Within r²SCAN, GaAl2Cu2NiZrSc2 (Amm2) is found to have an enthalpy of formation of -0.57 eV/atom.

LiCu2Si (lithium copper silicide) (Fm-3m) was studied in MACE-MPA-0 (machine-learned potential), where its enthalpy of formation equals -0.23 eV/atom.

As measured, InAgSe2 (I-42d) has a formation enthalpy of -241.8 kJ/mol, or -0.6265 eV/atom. orthorhombic InAgSe2 was studied in PBEsol, where its enthalpy of formation equals -0.37 eV/atom.

Within PBEsol, MgZrNi intermetallic (P-62m) is found to have an enthalpy of formation of -0.19 eV/atom.

Measurements on CoSe2 (Pa-3) find a formation enthalpy of -105.5 kJ/mol (298.15 K, selected mean of calorimetric and electrochemical cell values). Within r²SCAN, orthorhombic CoSe2 (Pnnm) is found to have an enthalpy of formation of -0.27 eV/atom.

Sn2Fe2OsRuZr2 (P-42m) was studied in AM05 (remark: doubtful: it includes the strain energy of another functional's geometry), where its enthalpy of formation equals -0.35 eV/atom.

Ca4AlSn3 intermetallic (I4/mcm) was studied in HSE06 (remark: doubtful: it includes the strain energy of another functional's geometry), where its enthalpy of formation equals -0.60 eV/atom.

Within r²SCAN, IrCoPtAl intermetallic (P4mm) is found to have an enthalpy of formation of -0.52 eV/atom.

Sn2PbCd2S5 (C2/m) was studied in r²SCAN, where its enthalpy of formation equals -0.56 eV/atom.

AlGaGe2O7 (Cc) was studied in SevenNet-l3i5 (machine-learned potential), where its enthalpy of formation equals -1.99 eV/atom.

As measured, Ga2S3 (Cc) has a formation enthalpy of -516.3 kJ/mol (298 K). Within rSCAN, hexagonal Ga2S3 (remark: doubtful: it includes the strain energy of another functional's geometry) is found to have an enthalpy of formation of -0.82 eV/atom.

When CaSi2 (R-3m) is measured, the formation enthalpy is -113.4 kJ/mol (6-layer polytype, powder, 298 K, Knudsen effusion mass spectrometry and microbalance). Within r²SCAN, 6R-CaSi2 (R-3m) is found to have an enthalpy of formation of -0.43 eV/atom.

TiV2N (titanium vanadium nitride) (P4/nmm) was studied in PET-MAD-S 1.6 (machine-learned potential), where its enthalpy of formation equals -1.01 eV/atom.

Y6P5As (C2/m) was studied in LDA (remark: doubtful: it includes the strain energy of another functional's geometry), where its enthalpy of formation equals -1.70 eV/atom.

MgSc2Ir intermetallic (P4/mmm) was studied in r²SCAN, where its enthalpy of formation equals -0.62 eV/atom.

CdHg5Se6 (cadmium mercury selenide) (P31m) was studied in vdW-DF2, where its enthalpy of formation equals -0.31 eV/atom.

Within rev-vdW-DF2, InAlO3 (indium aluminum oxide) (Cmc2_1) is found to have an enthalpy of formation of -2.38 eV/atom.

Within HSE06, KZrO3 (potassium zirconium oxide) (C2/m) (remark: doubtful: two programs disagree under PBEsol) is found to have an enthalpy of formation of -2.58 eV/atom.

Within SevenNet-0 (machine-learned potential), In3Ga2As2Sb3 (I-4m2) is found to have an enthalpy of formation of -0.17 eV/atom.

Ta10IrPd (P-1) was studied in MS0, where its enthalpy of formation equals -0.22 eV/atom.

Within r²SCAN+D3(BJ), a sheet of TaPdTe5 (Cmcm) (1 layer) is found to have an enthalpy of formation of -0.25 eV/atom.

Mo12RhPb3 (Fm-3) was studied in PBEsol, where its enthalpy of formation equals 0.27 eV/atom.

MnIr3Al2 intermetallic (P-3m1) was studied in optB88-vdW (remark: doubtful: it includes the strain energy of another functional's geometry), where its enthalpy of formation equals -0.73 eV/atom.

Within optB86b-vdW, an atomically thin sheet of RhPCl2 (P3m1) (number of layers: 1) (remark: doubtful: it includes the strain energy of another functional's geometry) is found to have an enthalpy of formation of -0.82 eV/atom.

MgGa5O8 (magnesium gallium oxide) (F-43m) was studied in PBEsol+D3(BJ) (remark: doubtful: it includes the strain energy of another functional's geometry), where its enthalpy of formation equals -2.01 eV/atom.

Ga2AlIn3As3Sb3 (P31m) was studied in GAM, where its enthalpy of formation equals -0.05 eV/atom.

When Ag2GeS3 (Cmc21) is measured, the formation enthalpy is -198 kJ/mol, or -0.342 eV/atom (298 K, EMF). Ag2GeS3 (Cc) was studied in MACE-MPA-0 (machine-learned potential), where its enthalpy of formation equals -0.22 eV/atom.

SiBiTe3 (P-31m) was studied in LDA (remark: doubtful: it includes the strain energy of another functional's geometry), where its enthalpy of formation equals -0.13 eV/atom.

TaCu5 intermetallic (P4/mmm) was studied in optPBE-vdW (remark: doubtful: it includes the strain energy of another functional's geometry), where its enthalpy of formation equals 0.08 eV/atom.

NbTaAlLaO8 (P2) was studied in SevenNet-l3i5+D3(BJ) (machine-learned potential), where its enthalpy of formation equals -2.92 eV/atom.

Pt8Sn intermetallic (I4/mmm) was studied in HSE06 (remark: doubtful: it includes the strain energy of another functional's geometry), where its enthalpy of formation equals -0.24 eV/atom.

Within LAK, chalcopyrite MgGeSb2 (remark: doubtful: it includes the strain energy of another functional's geometry) is found to have an enthalpy of formation of -0.12 eV/atom.